- w-BN (P63mc), (10-10) surface, 13.2 Å film: DFT (PBE) IP 6.44 eV
- zinc-blende GaSb (F-43m): DFT (PBEsol) formation energy from the elements -0.12 eV per atom [measured: formation enthalpy = -41.9 kJ/mol]
- cubic NbC: DFT (PBE) average volume per atom 11.3 Å3/atom [measured: volume = 11.16 Å³/atom (diffraction)]
- chalcopyrite AgInTe₂, neutral tellurium-on-indium antisite defect, simulation box of 32 atoms: AM05 (remark: doubtful) total magnetization of the cell 0.170 μ_B, maximum site-projected spin moment 0.064 μ_B